First-principles data

compound; space group; measured; functional; volume [Å³ per atom]
cubic Li₂Fe₃F₈; P4₃32; -; r²SCAN+U; 12
monoclinic InGeO₃; C2/m; -; DFT (r2SCAN); 13
rhombohedral silver tin diselenide (AgSnSe₂); R3̄m; -; r²SCAN+rVV10; 23
monoclinic Ni₂CuB; C2/m; -; DFT (r2SCAN); 10
orthorhombic Mn₅Ga₂Si; Cmcm; -; DFT (r2SCAN); 14
hexagonal cesium auride oxide (Cs₃AuO); P6₃/mmc; volume 37.49 Å³/atom (diffraction); r²SCAN+rVV10; 36
tetragonal Ti₄ZnBi₂; I4/mcm; -; DFT (r2SCAN); 20
orthorhombic Zr₂CuGeSi₃; Cmcm; -; DFT (r2SCAN); 16
cubic LiY₁₂Co₆; Im3̄; -; DFT (r2SCAN); 25
SrMgIn2; Pnma; -; r²SCAN+rVV10; 27
orthorhombic ZrMoMn; Imma; -; DFT (r2SCAN); 17
orthorhombic Y₂Cu₂Ge₃; Cmcm; -; DFT (r2SCAN); 19
rhombohedral Y₄HgTe₃; R3̄m; -; r²SCAN+rVV10; 29
tetragonal Ga₁₁Se₁₆; P4̄m2; -; DFT (r2SCAN); 23
tetragonal chalcocite (copper(I) sulfide); -; volume 15.02 Å³/atom (diffraction); hybrid DFT (HSE06); 15
tetragonal VMo₄Si₃; I4/mcm; -; DFT (r2SCAN); 14